First-principles data

optB88-vdW gives PdTiSi (Pnma) (remark: doubtful: it includes the strain energy of another functional's geometry) an energy of formation of -0.8 eV/atom. r²SCAN+SOC gives Ga2AlAuLa (Imm2) (remark: doubtful: it includes the strain energy of another functional's geometry) an energy of formation of -0.8 eV/atom. DFT (PBEsol) predicts that In2O3 (P-3m1) has a volume of 12 Å³/atom. Experimentally, In2O3 (R-3c) has a volume of 12.61 Å³/atom (diffraction). hybrid DFT (HSE06) predicts that RbFe2Se2 (I4/mmm) has a largest spin moment on one atom of 3.241 μB. LAK gives MnP-type NiGe a volume of 14 Å³/atom. Experiment gives it a volume of 13.40 Å³/atom (diffraction). mBEEF gives CuRhTa (I4mm) (remark: doubtful: it includes the strain energy of another functional's geometry) an energy of formation of -0.3 eV/atom. DFT (r2SCAN) predicts that HgCdC2N4 (R-3m) (superlattice period 2 + 2) has an energy of formation of 0.2 eV/atom. r²SCAN+D3(BJ) predicts that SrCaVO3 (P2/c) (2 + 2 superlattice) (remark: not the ground state) has a largest spin moment on one atom of 2.380 μB. PBEsol+DMFT predicts that Al2NiSc (Cmcm) has a largest lasting moment of a d shell in the paramagnet of 0.000 μB, a largest instantaneous moment of a d shell of 0.972 μB and a mass enhancement of the quasiparticles of 1.040. rVV10 gives a nanosheet of Ti2PSe2 (2L, parallel, top-layer Se over bottom-layer P) a work function of 5.5 eV. vdW-DF-cx predicts that GaAlCu2Co2Ru2 (P4mm) (superlattice period 1 + 1) has a net moment of 0.3 μB/atom. DFT (PBEsol) gives Ti4Ir (I4/m) a calculated band gap of 0.0 eV. DFT-LDA predicts that Cd2TeSSe4 (C2/m) (superlattice period 2 + 2) has a volume of 23 Å³/atom. DFT (PBEsol) predicts that NbNaKCl2Br4 (Cm) (superlattice period 1 + 1) has a density of states within about 0.4 eV of the Fermi level of 0.768 states/eV per atom. DFT (PBEsol) predicts that HgGeBi2 (I-42d) has a density of states within about 0.4 eV of the Fermi level of 0.249 states/eV per atom. DFT (r2SCAN) predicts that BiAuCa (P63mc) has an energy of formation of -0.8 eV/atom.